DFT results

Calculations on the (010) surface of alpha-SnS (Pnma) (4.0 Å film) with HSE06@PBE yield a calculated band gap Eg of 1.81 eV. Experiment gives bulk SnS (alpha-SnS, orthorhombic Pnma) a band gap of 1.05 eV.
Calculations on the point defect Va_O× (next to 2 Hf and 1 Zr) in Hf₂ZrTiO₈ (Pm) (24-atom cell) with GGA-PBEsol yield a calculated maximum gap around the Fermi energy of 2.670 eV and a calculated energy of the lowest unoccupied state relative to the highest occupied state of 0.000 eV.
Calculations on orthorhombic FeS₂ (under +2% of biaxial strain in the (001) plane) with GGA-PBE yield a unit-cell edge length a of 4.525 Å, a unit-cell edge length b of 5.519 Å and a c lattice constant of 3.358 Å. In experiments on FeS2 (marcasite, Pnnm), a = 4.447, b = 5.429, c = 3.385 Å (single crystal, 160 K, Pnnm setting, single-crystal X-ray diffraction, on the paper's own axes).
Calculations on MgAl₄ (P1̄) with GGA-PBEsol yield a lowest zone-center optical phonon frequency (negative if imaginary) of 126.9 cm^-1.
With r²SCAN, we obtain for the point defect Mn_Cu in LaYAuCuO₄ (P6̄m2) (1 in 6) a calculated maximum gap around the Fermi energy of 0.611 eV and a calculated energy of the lowest unoccupied state relative to the highest occupied state of 0.585 eV.
With MEAM (force field), we obtain for PtCu (C2/m) an atomic volume of 13.6 A^3/atom.
Calculations on tetragonal LaC₂ (I4/mmm) with PET-OMAD-S (machine-learned potential) yield an atomic volume of 16.6 A^3/atom. Experimentally, it has a volume of 16.95 Å³/atom (diffraction).
Calculations on a free-standing 2D crystal of YCI (C2/m) (2 layers) with rev-vdW-DF2 yield a WF of 4.56 eV.